Computed values

NiTcSb2O6 [C2/c] | r2SCAN+U | V/N 12.7 Å³ per atom
SrAl2As2O7 [R32] | HSE06 hybrid DFT | V/N 15.5 Å³ per atom
CsRh2As2 [I4/mmm] | rev-vdW-DF2 | V/N 23.6 Å³ per atom
Ta8Mo [I4/mmm] | r2SCAN meta-GGA | V/N 17.7 Å³ per atom
calcium oxalate (CaC2O4) [Pmna] | r2SCAN meta-GGA | V/N 15.6 Å³ per atom
Hf5CrSb2 [I4/mcm] | r2SCAN meta-GGA | V/N 20.8 Å³ per atom
kagome-staircase nickel orthovanadate | r2SCAN+U | V/N 10.7 Å³ per atom; vs observed: volume = 10.65 Å³/atom (diffraction)
calcium selenate (CaSeO4) [I4_1/a] | HSE06+D3 | V/N 12.1 Å³ per atom
AlTi2V2N3 [P6_3/mmc] | DFT (PBEsol) | V/N 10.5 Å³ per atom
Zr6IrSb2 [P-62m] | r2SCAN meta-GGA | V/N 21.9 Å³ per atom
alpha-manganese molybdate | HSE06 hybrid DFT | V/N 14.4 Å³ per atom; vs observed: volume = 14.23 Å³/atom (diffraction)
V3MoO6 [R3] | r2SCAN+U | V/N 10.6 Å³ per atom